When hexagonal Fe3 La1 Pb2 (space group No. 191) (at 3 GPa) is calculated with PW91, the mean density of states in a window of roughly ±0.2 eV centred on EF is 1.090 states/eV per atom, the spin polarisation in the vicinity of the Fermi level is -19.39 % and the largest on-site spin moment is 2.193 μB.
When rhombohedral Ge7 Sn1 (space group No. 146) (+2.4% biaxial strain in the (0001) plane) is calculated with PET-MAD-S 1.6 (machine-learned potential), the total energy per atom referenced to zero strain is 6.795 meV/atom and the ⟨σ∥⟩ (tension positive) is 2.105 GPa.
We ran PBE on orthorhombic C1 N1 V1 W1 (space group No. 25) and found that its density ρ is 11.20 g/cm3, its mean nearest-neighbour distance is 2.136 Å, its a-axis length is 2.770 Å, its unit cell dimension b is 2.851 Å, its lattice parameter c is 4.897 Å and its V-site bond length averaged over the 6 nearest neighbours is 2.134 Å.
We ran LDA on ScTaO4 (space group P21) (on the lattice of YTaO4) (remark: doubtful) and found that its directional harmonic mean hole mass ⟨1/mh*⟩⁻¹ is 3.040 m₀.
When a sheet of C (-1.5% uniaxial strain along a shortest lattice vector) is calculated with LDA, the total energy per atom referenced to zero strain is 6.626 meV/atom and the uniaxial stress (tension positive) is -5.454 N/m.
We ran PBEsol on trigonal Bi1 Cu1 S2 (space group No. 156) (at 6 GPa) and found that its volume is 21 Å3/atom. Experiment gives Bi1 Cu1 S2 (Pnma) at ambient pressure a volume of 21.81 Å³/atom (diffraction).
When YLuTaNbO8 (space group P2) is calculated with r2SCAN, the density ρ is 7.630 g/cm3, the mean nearest-neighbour distance is 1.971 Å, the a-axis length is 5.090 Å, the unit cell dimension b is 5.420 Å, the lattice parameter c is 5.281 Å and the β angle of the conventional unit cell is 96.01 °.
We ran LAK on cubic niobium metal (Nb) (space group No. 229) and found that its mean density of states in a window of roughly ±0.2 eV centred on EF is 1.494 states/eV per atom and its average vF is 5.577 10⁵ m/s.